We ran PBEsol on Co2 Ge2 Y1 (I4/mmm) (remark: without LO-TO splitting) and found that its ω_max(Γ) is 311 cm^-1.

We ran B3LYP on F6 Sr1 Ti1 (R-3) and found that its theoretical min. direct gap is 7.258 eV.

We ran MS2 on Ag2 P2 Zr1 (P-3m1) and found that its mean density of states in a window of roughly ±0.2 eV centred on EF is 0.093 states/eV per atom.

We ran MACE-MPA-0 (machine-learned potential) on ordered Si0.5Ge0.125Sn0.375 (Amm2) and found that its Debye temperature from elastic wave velocities is 256.5 K.

We ran G0W0+BSE on ordered Ga0.25Al0.75N (P-43m) and found that its n at 589 nm including e–h interaction is 2.242.

We ran HISS on ordered Ge0.2Si0.8 (I-4m2) and found that its theoretical min. direct gap is 1.315 eV.

We ran HSEsol+SOC on Ag1 Al4 Y1 (Immm) and found that its theoretical bandgap energy is 0.00 eV.

We ran r2SCAN+D3(BJ) on SiSTe (R-3m) and found that its lowest zone-center optical phonon frequency (negative if imaginary) is 23.97 cm^-1.

Measurements on unstrained C1 Si1 (27-layer polytype, R3m) find a volume of 10.34 Å³/atom (diffraction). When C1 Si1 (P3m1) (-1.5% (11-20) biaxial strain) is calculated with BEEF-vdW, the volume per atom is 10.2 Å³ per atom.

We ran PBEsol on Ag3 Ru1 Sc4 (P4/mmm) and found that its lowest zone-center optical phonon frequency (negative if imaginary) is 61.61 cm^-1, its phonon contribution to the basal-plane electrical resistivity at room temperature is 20.57 micro-ohm cm, its ρph(300 K) along c is 15.94 micro-ohm cm, its e-ph coupling constant is 0.310 and its mean free path of electrons at room temperature is 6.346 nm.

When Bi1 Mg2 Sb1 Sr1 (P3m1) is calculated with PET-OMAD-S (machine-learned potential), the lowest zone-center optical phonon frequency (negative if imaginary) is 63.70 cm^-1, the lattice thermal conductivity at room temperature, averaged over x, y and z is 3.017 W m-1 K-1, the lattice thermal conductivity κ⊥ (normal to c) at room temperature is 3.166 W m-1 K-1, the c-axis κ_lat at room temperature is 2.718 W m-1 K-1 and the average κL at room temperature (isotopically pure) is 3.039 W m-1 K-1.

We ran PET-OMat-S (machine-learned potential) on Mg2Hg2Zn3Te7 (R3m) and found that its lowest zone-center optical phonon frequency (negative if imaginary) is 15.07 cm^-1.

In the lab, Sn1 Zr3 (Pm-3n) shows a volume of 22.31 Å³/atom (diffraction). We ran PBEsol on Sn1 Zr3 (P6_3/mmc) and found that its volume per atom is 21.5 Å³ per atom.

We ran PBEsol on ordered Ca0.25Sr0.75S (Cmmm) and found that its lowest zone-center optical phonon frequency (negative if imaginary) is 89.33 cm^-1, its lattice thermal conductivity at room temperature, averaged over x, y and z is 7.807 W m-1 K-1 and its average κL at room temperature (isotopically pure) is 7.885 W m-1 K-1.

We ran PBEsol on AlSiO3 (P-31m) and found that its volume per atom is 10.8 Å³ per atom.

When Co4ZrTaSi4 (Cmmm) is calculated with r2SCAN, the crystallographic density Dx is 8.019 g cm⁻³, the mean NN distance is 2.333 Å, the unit-cell edge length a is 5.167 Å, the unit-cell edge length b is 9.619 Å, the c lattice constant is 5.168 Å and the Zr–neighbour distance averaged over the 16 closest atoms is 2.929 Å.